Simulation summary

With DFT (PBEsol), we obtain for La₆GeBi₂ in Amm2 a formation energy of -0.72 eV per atom. With WC, we obtain for Ta₄VFe₅ in P4/mmm (remark: doubtful) a magnetic moment of 0.46 μB per atom. With PET-OMat-S (machine-learned potential), we obtain for stannite-type Cu₂HgSnTe₄ (+2.4% uniaxial strain along [001]) an energy relative to the unstrained cell of 1.548 meV/atom and a uniaxial stress, positive in tension of 0.711 GPa. With MACE-MPA-0 (machine-learned potential), we obtain for La₃CoO in Pm3̄m a lowest optical phonon at the zone centre (negative if imaginary) of -86.60 cm⁻¹. Calculations on LaCoSi₂ in Cmcm (on the lattice of LaRhSi2) with DFT (r2SCAN) yield a density of states within about 0.2 eV of the Fermi level of 0.576 states/eV per atom. Calculations on ordered MoS₀.₅Se₁.₅ in P3m1 (+3% biaxial strain in the (0001) plane, other dimensions held) with r2SCAN+D3(BJ) yield an energy relative to the unstrained cell of 25.02 meV/atom and a mean in-plane stress, positive in tension of 6.573 GPa. Calculations on MgCdZn₄S₆ in P3m1 with PET-OMAD-S (machine-learned potential) yield a volume of 20.6 Å³ per atom. With rev-vdW-DF2, we obtain for HfSe3 in P21/m (+0.75% uniaxial strain along [010]) a volume of 23.5 Å³ per atom. With PET-OMat-S (machine-learned potential), we obtain for Nb₂CoNiSi₂ in R3̄m a bulk modulus of 159 GPa. Calculations on TmIn₃ in Pm3̄m with rMS-RPBEl yield a formation energy of -0.43 eV per atom. With DFT (PBEsol), we obtain for ordered V₃Al₀.₅Ga₀.₅ in P4̄m2 (-1% biaxial strain in the (001) plane) a strain normal to the (001) plane of 2.131 %. With DFT (r2SCAN), we obtain for V₃Mo₃Si₂ in R32 a theoretical band gap of 0.00 eV. Experimentally, unstrained La2Si2O7 (P-1) has a volume of 13.17 Å³/atom (diffraction). With MACE-MPA-0 (machine-learned potential), we obtain for H-type La2Si2O7 in P-1 (-1.6% uniaxial strain along [010]) a volume of 13.5 Å³ per atom. With DFT (PBEsol), we obtain for NaAuTe2 in C2/m (+1% biaxial strain in the (001) plane) a density of states within about 0.2 eV of the Fermi level of 0.187 states/eV per atom, a mean Fermi velocity of 8.177 10⁵ m/s, an energy relative to the unstrained cell of 0.993 meV/atom and a mean in-plane stress, positive in tension of 0.545 GPa. Calculations on Ag₃Sn in P6₃/mmc with DFT (PBEsol) (remark: doubtful: two programs disagree under PBEsol) yield a refractive index at 193 nm of 0.952. Calculations on alpha-Ti in P63/mmc (+6.75% shear strain between [0001] and [11-20]) with MEAM (force field) yield an energy relative to the unstrained cell of 9.587 meV/atom and a shear stress of 2.614 GPa.